DFT-r2SCAN gives chalcopyrite CuBSe2 (-1.5% [001] uniaxial strain) a strain energy of 1.042 meV/atom and a longitudinal stress in uniaxial tension (+) or compression (−) of -1.282 GPa.
PET-OMAD-S (machine-learned potential) predicts that SrSnSSe (Pmm2) has a volume per atom of 27 Å^3/atom.
DD-r2SCANH predicts that γ-P3N5 (Imm2) (-2% uniaxial strain along [100]) has a calculated minimum direct band gap of 5.572 eV.
optB88-vdW gives ordered Ta1.5Nb0.5Mo (P4/mmm) a volume per atom of 17 Å^3/atom.
DFT-r2SCAN gives HfPdAgCd (F-43m) a lowest Γ-point phonon frequency excluding acoustic modes (imaginary reported as negative) of 100.0 cm^-1.
PET-MAD-S 1.6 (machine-learned potential) predicts that InAl3AsSb3 (P3m1) has a volume per atom of 29 Å^3/atom.
DFT-HSE06 gives PtAg3 (Pm-3m) (pressurized to 4 GPa) (remark: doubtful) a DOS near E_F (about ±0.2 eV) of 0.222 states/eV per atom.
DFT-r2SCAN gives AgAuAl2O4 (P-3m1) (SL with (m, n) = (2, 2)) a mass density of 7.931 g/cc, an average nearest-neighbor distance of 1.967 Å, a unit-cell parameter a of 2.890 Å, a c-axis length of 24.48 Å, an average distance from Ag to its 2 nearest neighbors of 2.109 Å and an average distance from Au to its 2 nearest neighbors of 2.117 Å.
DFT-r2SCAN predicts that Sn2GeSi5 (Pmm2) has a unit-cell parameter a of 4.045 Å, a length of lattice vector b of 8.128 Å, a c-axis length of 5.775 Å, a mass density of 3.939 g/cc, an average nearest-neighbor distance of 2.426 Å and an average distance from Sn to its 4 nearest neighbors of 2.594 Å.
As measured, unstrained Si (Ia-3) has a band gap of 0.03 eV (far-infrared transmission). GFN1-xTB (tight binding) gives Si-III (-1.6% (001) biaxial strain) a calculated energy band gap of 0.0 eV.
DFT-PBEsol gives MgZnSe2 (R3m) an average electron effective mass of 0.12 m_e.
MS-B86bl gives Ga4AlN4Sb (R3m) a DOS near E_F (about ±0.2 eV) of 0.114 states/eV per atom.
PET-MAD-S 1.6 (machine-learned potential) gives BaPdAg2 (R-3m) a bulk modulus K of 50 GPa.
EAM (force field) gives Ta2WTi (F-43m) a bulk modulus K of 188 GPa.
DFT-HSE06 predicts that Ti3Mn3IrRh2Sn3 (Imm2) has a harmonic average of the effective mass of holes over crystal directions of 0.388 m_e and a mixing enthalpy with respect to F-43m TiMnRhSn and F-43m TiMnIrSn of -0.389 meV/atom.
DFT (LDA) gives Sc3CuO (Pm-3m) a DOS near E_F (about ±0.2 eV) of 0.972 states/eV per atom.